vdW-DF2 predicts that cubic SrF2 [Fm-3m] has a V/N of 17.2 Å³/atom. Experiment gives it a volume of 15.54 Å³/atom (diffraction).
r²SCAN+rVV10 gives B11 TiAu [P4/nmm] a V/N of 16.6 Å³/atom. In experiments on TiAu (Pm-3m), the volume is 17.23 Å³/atom (diffraction).
r2SCAN meta-GGA gives Fe2Mo3O8 [P63mc] a V/N of 11.0 Å³/atom. In experiments on it, the volume is 11.16 Å³/atom (diffraction).
vdW-DF3-opt2 gives rock-salt RbI [Fm-3m] a V/N of 48.2 Å³/atom. When it is measured, the volume is 49.21 Å³/atom (diffraction).